Computed values

With LAK, we obtain for In2Ga2BN5 in I-4m2, No. 119 a hole mass (harmonic mean over directions) of 0.369 m_e.
With DFT-PBEsol, we obtain for MoP2 in C2/m, No. 12 (remark: without LO-TO splitting) a top optical phonon of 478 cm⁻¹.
Calculations on D022 VPt3 in I4/mmm, No. 139 (+0.75% [110] uniaxial strain) with DFT (r2SCAN) yield a volume of 14.8 Å³ per atom. Experimentally, unstrained VPt3 (I4/mmm) has a volume of 14.36 Å³/atom (diffraction).
With r2SCAN+D3(BJ), we obtain for Sr2AgZn in Amm2, No. 38 an energy of formation of -0.22 eV per atom.
With PET-MAD-S 1.6 (machine-learned potential), we obtain for Cs2Na2CdP2 in R-3m, No. 166 a lowest optical phonon at the zone centre (negative if imaginary) of 34.86 cm⁻¹.
Calculations on TiSi5C6 in P3m1, No. 156 with DFT-PBEsol (remark: doubtful) yield a static permittivity of 14.0.
Calculations on TiMoSi3C5 in P3m1, No. 156 ((0001) biaxial strain, ε = +2%) with PBEsol+DMFT yield a largest lasting moment of a d shell in the paramagnet of 0.269 μB, a largest instantaneous moment of a d shell of 1.773 μB and a mass enhancement of the quasiparticles of 1.144.
Calculations on TiIrRuAl6 in P4mm, No. 99 with MS-PBEl yield an energy of formation of -0.41 eV per atom.
With PET-MAD-S 1.6 (machine-learned potential), we obtain for B11 TiAg a volume of 17.2 Å³ per atom. Experimentally, TiAg (P4/mmm) has a volume of 17.17 Å³/atom (diffraction).
With hybrid DFT (HSE06), we obtain for V2IrC in R-3m (remark: doubtful: it includes the strain energy of another functional's geometry) an energy of formation of -0.65 eV per atom.
Calculations on Pd4S in P-42_1c, No. 114 (+2% [110] uniaxial strain) with DFT (r2SCAN) (remark: without LO-TO splitting) yield a top optical phonon of 326 cm⁻¹.
With MACE-MPA-0 (machine-learned potential), we obtain for Ge2Si3C2 in R3m, No. 160 a shear modulus (Hill average) of 48.45 GPa, a Young's modulus (Hill average) of 127.8 GPa, an elastic constant C11 of 166.2 GPa, an elastic constant C12 of 67.72 GPa, an elastic constant C13 of 89.63 GPa and an elastic constant C33 of 268.2 GPa.
With HISS, we obtain for RaAuSF in P4/nmm, No. 129 a mean electron mass of 0.31 electron masses.
With r2SCAN+SOC, we obtain for SrCaNI in P-3m1 (-1.5% biaxial strain in the (0001) plane) a theoretical smallest direct gap of 2.430 eV.
Calculations on TiNbRu4Rh2Al4 in C2/m, No. 12 with DFT (r2SCAN) yield a mean distance from Ti to its 8 nearest neighbours of 2.619 Å and a mean distance from Nb to its 8 nearest neighbours of 2.623 Å.
Calculations on Sn5SiGe2 in Cm with DFT (r2SCAN) yield an energy of mixing from Si3Ge and Sn3Ge in the C2/m structure of 26.53 meV/atom.